{"formula": "tetragonal BaAuSnGe₂", "sg": "No. 107", "xc": "SevenNet-l3i5 (machine-learned potential)", "elastic Debye temperature [K]": 131.4}
{"formula": "tetragonal Zr₂As", "sg": "No. 139", "case": "under uniaxial strain of -2% in the [001] direction", "xc": "DFT (LDA)", "calculated band gap [eV]": 0.0}
{"formula": "CaIn2Cl4", "sg": "C2/m", "xc": "rVV10", "mean electron effective mass [electron masses]": 0.66}
{"formula": "tetragonal Fe₂IrZn", "sg": "No. 123", "xc": "DFT-PBEsol", "net magnetic moment [μB per atom]": 1.5}
{"formula": "tetragonal zirconium monosulfide (ZrS)", "sg": "No. 129", "case": "-1.6% (110) biaxial strain", "xc": "DFT-HSE06", "calculated band gap [eV]": 0.0, "experiment": "unstrained ZrS (NaCl type, Fm-3m): band gap = 0 eV (a metal, no gap)"}
{"formula": "cubic Co₂AlSi", "sg": "No. 225", "case": "+0.8% (110) biaxial strain", "xc": "vdW-DF2", "lowest optical phonon at the zone centre (negative if imaginary) [cm⁻¹]": 198.1}
{"formula": "KAuSe2", "sg": "P4/mbm", "xc": "DFT (LDA)", "volume [Å³ per atom]": 25, "experiment": "volume = 27.16 Å³/atom (diffraction)"}
{"formula": "trigonal In₂AlNAs₂", "sg": "No. 156", "xc": "PET-MAD-S 1.6 (machine-learned potential)", "shear modulus (Hill average) [GPa]": 34.31, "Young's modulus (Hill average) [GPa]": 89.43, "elastic constant C11 [GPa]": 124.3, "elastic constant C12 [GPa]": 48.93, "elastic constant C13 [GPa]": 44.79, "elastic constant C33 [GPa]": 159.1}
{"formula": "triclinic Zn₃HgW₂O₈", "sg": "No. 1", "case": "uniaxially strained by +2.4% along [001], zero transverse strain", "xc": "DFT-PBEsol", "lowest optical phonon at the zone centre (negative if imaginary) [cm⁻¹]": 28.97, "mean electronic relative permittivity": 6.927, "long-wavelength refractive index (mean over directions)": 2.632}
{"formula": "trigonal Na₂BaS₂", "sg": "No. 164", "xc": "DD-r²SCANH", "calculated band gap [eV]": 5.0}
{"formula": "tetragonal MoSiSb", "sg": "No. 129", "xc": "DFT-PBEsol", "bulk modulus [GPa]": 150}
{"formula": "orthorhombic ZrNb₂", "sg": "No. 69", "xc": "vdW-DF3-opt2", "calculated band gap [eV]": 0.0}